* T′-La2CuO4 (I4/mmm): MACE-MPA-0 (machine-learned potential) mean atomic volume 14.7 Å^3/atom [expt.: La2CuO4 (Cmce): volume 13.58 Å³/atom (diffraction)]
* ordered Hf0.25Zr0.75O2 (P-4m2, tetragonal), +2.4% uniaxial strain along [001]: PBE mean atomic volume 11.7 Å^3/atom
* ZrMn4Al8 (I4/mmm), at 4 GPa: vdW-DF-cx mean atomic volume 13.7 Å^3/atom
* rutile hafnium oxide (P42/mnm, tetragonal), +2.4% biaxial strain in the (001) plane: LDA mean atomic volume 12.6 Å^3/atom [expt.: unstrained HfO2 (P21/c): volume 11.53 Å³/atom (diffraction)]